Computed values

HfSc2CaO6 in #148 by DFT (PBEsol) => volume per atom 13.8 Å^3/atom
CuAg5 in #47 by DFT (PBEsol) => bulk resistivity at room temperature 2.1 μΩ·cm
Al3BP3As in Pmm2, +0.75% biaxial strain in the (001) plane by r2SCAN meta-GGA => softest optical mode frequency at q = 0 (negative if unstable) 103.3 cm⁻¹
Al3Os2Ca in #123 by HSE06 hybrid DFT => formation energy per atom -0.36 eV/atom
MgAuCsTe2 in #67, (010) biaxial strain, ε = -1.5% by r2SCAN meta-GGA (remark: without LO-TO splitting) => maximum zone-center phonon frequency (no LO-TO splitting) 290 cm⁻¹
TaIrSi in F-43m by DFT (PBEsol) => C44 111.0 GPa, ν (Hill average) 0.327, longitudinal sound speed in the polycrystalline material 5.191 km s⁻¹, S-wave velocity of the polycrystalline material 2.634 km s⁻¹, Debye temperature from elastic constants 341.1 K
AgAuZrMg in #216 by r2SCAN+SOC => formation energy per atom -0.43 eV/atom
Cu2PdCoN in #123 by WC => net magnetic moment μ 0.30 μB per atom
Cu2Pd3V in #123 by PET-MAD-S 1.6 (machine-learned potential) => C44 96.47 GPa, ν (Hill average) 0.307, longitudinal sound speed in the polycrystalline material 4.891 km s⁻¹, S-wave velocity of the polycrystalline material 2.581 km s⁻¹, Debye temperature from elastic constants 360.6 K
CuAuCo in #156, (11-20) biaxial strain, ε = +1% by MACE-MPA-0 (machine-learned potential) (remark: without LO-TO splitting) => maximum zone-center phonon frequency (no LO-TO splitting) 212 cm⁻¹
ZnMg3Se4 in #38 by DFT-LDA => formation energy per atom -0.99 eV/atom
SnAg5 in #5 by r2SCAN meta-GGA => formation energy per atom 0.01 eV/atom
Ba2NaIn in Immm by HSE06 hybrid DFT => density of states within about 0.4 eV of the Fermi energy 0.802 states/eV per atom
TiMoPt2Al4 in Pmmm by HSE06 hybrid DFT => volume per atom 14.9 Å^3/atom
A15 V3Ir in Pm-3n, +1.5% shear strain between [001] and [110] by PET-OMat-S (machine-learned potential) => strain energy 0.907 meV/atom, shear stress τ 1.446 GPa
Cu2ZrHf in #99 by optB88-vdW => computed VBM–CBM gap 0.00 eV
Ba2FrF5 in #139 by HSE06 hybrid DFT => computed VBM–CBM gap 7.35 eV
NbSe in #194 by DFT-LDA => softest optical mode frequency at q = 0 (negative if unstable) 141.7 cm⁻¹
SrLiNaBr4 in #8, at p = 2 GPa by DD-RSH-CAM => computed minimum direct energy gap 7.296 eV
Ag2TlCsBr3Cl in #1 by SOGGA => reciprocal of the direction-averaged inverse hole effective mass 0.864 m0
CoV2C in #160, cell parameters taken from V2IrC by r2SCAN meta-GGA (remark: doubtful) => softest optical mode frequency at q = 0 (negative if unstable) 77.38 cm⁻¹
zinc-blende AlN, uniaxial strain ∥ [110]: -1% by HSEsol => computed minimum direct energy gap 5.649 eV, strain energy 1.104 meV/atom, uniaxial stress (+ tensile, − compressive) -3.466 GPa; vs experimental value: AlN (F-43m): smallest direct gap 5.93 eV (film, spectroscopic ellipsometry)
CoTa2 in #140, (110) biaxial strain, ε = +2% by r2SCAN meta-GGA => softest optical mode frequency at q = 0 (negative if unstable) 91.15 cm⁻¹
Zn3Pb2S2Se3 in #160 by WC => formation energy per atom -0.50 eV/atom
LuYO3 in #62 by DFT (PBEsol) => softest optical mode frequency at q = 0 (negative if unstable) -53.43 cm⁻¹, orientationally averaged electronic relative permittivity ε_r,∞ 4.528, n_avg (long-wavelength limit, mean over directions) 2.128
gray antimony (Sb), (11-20) biaxial strain, ε = +1% by HSE06 hybrid DFT (remark: without LO-TO splitting) => maximum zone-center phonon frequency (no LO-TO splitting) 168 cm⁻¹; vs experimental value: unstrained Sb (rhombohedral beta-phase (grey arsenic type), R-3m): highest zone-centre phonon 149.2 cm⁻¹ (Raman spectroscopy)
RhAg5 in P4/mmm by HSEsol => net magnetic moment μ 0.19 μB per atom
Sn3Ge2Pb in I-4m2 by HISS => computed VBM–CBM gap 0.00 eV
tetragonal HgCu2I4 by r2SCAN+D3(BJ) => formation energy per atom -0.45 eV/atom
ZrLa3O in #221 by SevenNet-l3i5 (machine-learned potential) => volume per atom 26.3 Å^3/atom
1T-HfS2 in P-3m1, +1.5% biaxial strain in the (0001) plane by rev-vdW-DF2 => volume per atom 22.8 Å^3/atom
RbAg2PS4 in #121, cell parameters taken from Na2RbPS4 by SOGGA => softest optical mode frequency at q = 0 (negative if unstable) -27.44 cm⁻¹, orientationally averaged electronic relative permittivity ε_r,∞ 5.853, n_avg (long-wavelength limit, mean over directions) 2.419, linear birefringence (e-ray index minus o-ray index) -0.190